* beta-ZrNCl: LDA (VWN) calculated band-gap energy 1.7 eV [lab value: band gap 3.0 eV]
* MgZn5Al4N8 [C2]: PET-OMAD-S+D3(BJ) (machine-learned potential) Debye temperature from elastic constants 400.0 K
* IrCoSi2 [P21]: PET-OMat-S (machine-learned potential) formation energy from the elements -0.6 eV atom⁻¹
* CuAl7 [R-3m], neutral aluminum vacancy defect (site 3 of 4), supercell of 32 atoms: GGA-PBE density of electronic states g(E) within roughly 0.4 eV on either side of the Fermi level 0.394 states/eV per atom
* (100) MgCd2Zn3O6 surface [C2], 10.1 Å thick film: r2SCAN meta-GGA calculated Eg (direct) 1.346 eV
* HfZr2TiO8 [I-4], neutral hafnium vacancy defect, supercell of 48 atoms: RPBE total spin moment per cell 4 μB, largest atomic spin magnetic moment 0.746 μB
* (001) orthorhombic CdSnO3 surface, 8.3 Å thick film: GGA-PBE calculated Eg (direct) 0.729 eV [lab value: bulk CdSnO3 (Pnma): band gap 3.0 eV (powder)]
* WS2, free-standing 2D crystal: HSE06 hybrid DFT electron affinity 3.6 eV
* ZrMo2WTe8 [Pm]: rVV10 avg. distance from Mo to its 8 NNs 2.873 angstrom, avg. distance from W to its 8 NNs 2.853 angstrom
* NbRu3Al2 [P-3m1]: GGA-PBE V/N 14 Å³/atom
* full-Heusler Co2MnGa: GGA-PBEsol a 5.633 angstrom, ρ 9.013 g/cc, mean nearest-neighbour distance 2.439 angstrom, shortest interatomic distance 2.439 angstrom [lab value: a = 5.77 Å (L21 full Heusler, 300 K, powder XRD)]
* ScGa3O6 [R3]: GGA-PBE ρ 5.496 g/cc, mean nearest-neighbour distance 1.967 angstrom, a 5.142 angstrom, lattice parameter c 13.86 angstrom, avg. distance from Ga to its 6 NNs 2.041 angstrom
* ordered Sn0.5Ge0.5 [Pmma]: GGA-PBE V/N 30 Å³/atom
* MnP-type PtSi, tin dopant on a silicon site, 1 out of 16: GGA-PBEsol energy of substitution 0.9 eV
* TaB [Cmcm]: GGA-PBEsol a 3.265 angstrom, b-axis lattice constant 8.654 angstrom, lattice parameter c 3.148 angstrom [lab value: a = 3.279, b = 8.67, c = 3.155 Å (polycrystal, X-ray diffraction, on the paper's own axes)]
* ordered W0.5Mo0.5O3 [Amm2]: r2SCAN+rVV10 calculated Eg (direct) 1.216 eV
* NbSnS4 [C2/m], free-standing 2D crystal, 2 monolayers: PBE+D3(BJ) E_vac − EF 5.7 eV
* Ba2OI2 [Ibam], phosphorus dopant on an oxygen site, 1 out of 10: r2SCAN+rVV10 total spin moment per cell 1 μB, largest atomic spin magnetic moment 0.546 μB
* FeSi, (001) thin film, around 9 angstroms thick, outermost iron swapped out for nickel: GGA-PBEsol mean nearest-neighbour distance 2.276 angstrom, thickness between the outermost atoms 7.250 angstrom, distance from a substituent to the closest unsubstituted atom of the slab 2.245 angstrom
* WMoSe2Te2 [P-6m2], neutral tungsten on the molybdenum site, supercell of 24 atoms: rev-vdW-DF2 average outward displacement of the defect's nearest neighbors 0.005 angstrom, displacement d_max of the most displaced host atom 0.005 angstrom
* Ti2NbCo8Al [Pmm2], nickel dopant on a cobalt site (site 2 of 4), 1 out of 16: GGA-PBEsol a 4.630 angstrom, b-axis lattice constant 4.637 angstrom, lattice parameter c 6.567 angstrom, mean distance between the dopant and its 6 nearest neighbours 2.328 angstrom, change in average atomic volume 0.199 %
* PtPdNi2Ge4 [Pm]: GGA-PBEsol V/N 15 Å³/atom
* (10-10) InP surface [P63/mmc], 6.7 Å thick film: GGA-PBE density of electronic states g(E) within roughly 0.2 eV on either side of the Fermi level 0.463 states/eV per atom
* (110) rutile TiO2 surface, 9.7 Å thick film: r2SCAN meta-GGA electron affinity 5.9 eV [lab value: TiO2 (rutile, P42/mnm): electron affinity 3.9 eV (approximate)]